First-principles data

* D019 WCo$_{3}$, biaxially strained by -1% in the (0001) plane: EAM (force field) lowest zone-centre optic mode frequency (negative when imaginary) -88.35 cm⁻¹
* rhombohedral intermetallic Mn$_{3}$Fe$_{5}$ (space group R32, #155): PBEsol (remark: doubtful: the cell isn't fully relaxed) incompressibility 241 GPa
* orthorhombic LaLuO$_{3}$, uniaxially strained by +2% along [100]: HSE06 calculated E$_{g}$^dir 6.321 eV; vs measured: LaLuO3 (Pnma): optical gap 5.6 eV (at an unstated temperature, on a single crystal)
* monoclinic YSc$_{2}$Cu$_{3}$O$_{6}$ (yttrium scandium copper oxide) (space group C2/m, #12): r2SCAN average volume per atom 13.5 Å³/atom
* tetragonal intermetallic La$_{2}$Pt (space group I4/mcm, #140), lattice parameters set to La$_{2}$Ni values: vdW-DF-cx calculated E$_{g}$ 0.00 eV
* monoclinic InAl$_{5}$GaP$_{4}$Sb$_{3}$ (space group Cm, #8): HSE06 calculated density 3.909 g/cm^3, ⟨d$_{NN}$⟩ 2.447 Å, unit cell dimension a 13.70 Å, lattice constant b 4.101 Å, cell length c 12.29 Å, conventional-cell β 95.47 deg
* Cd2GeSiN4 (space group I-4): MACE-MPA-0+D3(BJ) (machine-learned potential) average volume per atom 12.5 Å³/atom
* rhombohedral ordered Hg$_{0.8}$Zn$_{0.2}$Se$_{0.4}$Te$_{0.6}$ (space group R3m, #160), biaxially strained by -2% in the (11-20) plane: r2SCAN average volume per atom 31.1 Å³/atom
* rhombohedral KIrF$_{6}$ (potassium iridium fluoride) (space group R-3m, #166): HSE06 average volume per atom 16.2 Å³/atom
* tetragonal TaMoSi$_{2}$As$_{2}$ (space group P4mm, #99): r2SCAN calculated density 8.514 g/cm^3, ⟨d$_{NN}$⟩ 2.587 Å, unit cell dimension a 3.488 Å, cell length c 7.740 Å, average nearest-neighbor distance at the 9-coordinate Mo site 2.649 Å
* monoclinic Zr$_{2}$Te$_{3}$SeCl$_{4}$ (space group Cm, #8): rVV10 highest Γ-point phonon frequency of the simulation cell 264.6 cm⁻¹, mixing energy relative to ZrSe$_{2}$Cl$_{2}$ and ZrTe$_{2}$Cl$_{2}$ in the C2/m structure -5.900 meV/atom
* YInOSe2 (space group P4/nmm): HSE06 Debye temperature (elastic) 274.0 K
* CdSe (space group Fm-3m): MS2 mean density of states in a window of roughly ±0.2 eV centred on E$_{F}$ 0.234 states/eV per atom, ⟨v$_{F}$⟩ 3.456 10⁵ m/s
* hexagonal intermetallic Ti$_{5}$In (space group P-62m, #189), (0001) in-plane biaxial strain of +1%, no out-of-plane cell relaxation: PBEsol lowest zone-centre optic mode frequency (negative when imaginary) 115.9 cm⁻¹
* alpha-Sn: revTPSS average volume per atom 35.3 Å³/atom; vs measured: volume 34.19 Å³/atom (diffraction)
* monoclinic Cd$_{2}$MgHg$_{2}$ZnS$_{6}$ (space group Cm, #8): PBEsol average volume per atom 23.5 Å³/atom